Computed values

Formula, Symmetry, Case, Method, Remark, Result, experimental value
monoclinic CoCNO2H5Cl2, C2/c, "point defect V_N[0], 48-atom cell", r2SCANh, doubtful, calculated width of the largest electronic gap close to EF 1.128 eV, -
calcite (calcium carbonate), -, "point defect B_C, 1 in 8", HSE06 hybrid DFT, -, calculated width of the largest electronic gap close to EF 5.565 eV; calculated ε(lowest unoccupied) − ε(highest occupied) 1.516 eV; net spin magnetic moment per cell 1 Bohr magnetons; maximum site-projected spin moment 0.249 Bohr magnetons, -
monoclinic InGaN2, Pc, "point defect H_i[0], 32-atom cell", HSE06 hybrid DFT, -, calculated width of the largest electronic gap close to EF 1.460 eV; calculated ε(lowest unoccupied) − ε(highest occupied) 0.000 eV, "In0.5Ga0.5N (alloy, wurtzite, P63mc): band gap 1.75 eV (film, 295 K, optical absorption)"
triclinic InGaB2As4, P1, "point defect V_Ga[0], 32-atom cell", DFT-LDA, -, calculated width of the largest electronic gap close to EF 0.302 eV; calculated ε(lowest unoccupied) − ε(highest occupied) 0.000 eV, -
rhombohedral K3Ag3As2, R-3m, -, DFT (PBEsol), -, calculated width of the largest electronic gap close to EF 1.056 eV; calculated ε(lowest unoccupied) − ε(highest occupied) 1.056 eV, -
triclinic CdZn5S2Se4, P1, "point defect As_Se (site 2 of 4), 1 in 8", DD-RSH-CAM, -, calculated width of the largest electronic gap close to EF 2.088 eV; calculated ε(lowest unoccupied) − ε(highest occupied) 0.000 eV, -
MgLu2TiO6, P21/c, "neutral Li interstitial, 40-atom cell", HSE06 hybrid DFT, -, calculated width of the largest electronic gap close to EF 3.785 eV; calculated ε(lowest unoccupied) − ε(highest occupied) 0.986 eV; net spin magnetic moment per cell 1 Bohr magnetons; maximum site-projected spin moment 0.680 Bohr magnetons, -
rhombohedral CdZn5S6, R3, "point defect S_i[0], 24-atom cell", HSE12, -, calculated width of the largest electronic gap close to EF 3.359 eV; calculated ε(lowest unoccupied) − ε(highest occupied) 3.359 eV, -
orthorhombic PbGaBO4, Pnma, "point defect V_Ga[0], 28-atom cell", HSE06 hybrid DFT, -, calculated width of the largest electronic gap close to EF 2.487 eV; calculated ε(lowest unoccupied) − ε(highest occupied) 0.000 eV; net spin magnetic moment per cell 3 Bohr magnetons; maximum site-projected spin moment 0.659 Bohr magnetons, -
Sb2Se2Te, R3m, "I substituting for Te, 1 in 7", DFT-LDA, -, calculated width of the largest electronic gap close to EF 0.427 eV; calculated ε(lowest unoccupied) − ε(highest occupied) 0.000 eV, -
rhombohedral NaScBi2O6, R3, "point defect Te_Bi (site 1 of 2), 7.14% Te", HSE06 hybrid DFT, -, calculated width of the largest electronic gap close to EF 1.607 eV; calculated ε(lowest unoccupied) − ε(highest occupied) 0.000 eV, -
monoclinic Ca5As4P4, C2/m, "point defect Bi_As, 1 in 8", r2SCAN50, -, calculated width of the largest electronic gap close to EF 3.578 eV; calculated ε(lowest unoccupied) − ε(highest occupied) 3.578 eV, -